Computed values

When NbW [Cmmm, orthorhombic] (-1.5% uniaxial deformation along [010]) is calculated with PBEsol, the volume per atom is 16.4 Å3/atom.
We ran r2SCAN on Ni [Fm-3m] and found that its compression modulus is 219 GPa. As measured, it has a bulk modulus of 177.3 GPa (293 K, unmagnetised, soft).
When Co3Pt2Ni3 [P4mm, tetragonal] is calculated with PBEsol, the enthalpy of formation is -0.07 eV atom⁻¹.
When tungsten mononitride [P63/mmc, hexagonal] (ε_biax = -1.5% in the (0001) plane) is calculated with PET-OMat-S (machine-learned potential), the volume per atom is 10.1 Å3/atom. When unstrained WN (P-6m2) is measured, the volume is 10.23 Å³/atom (diffraction).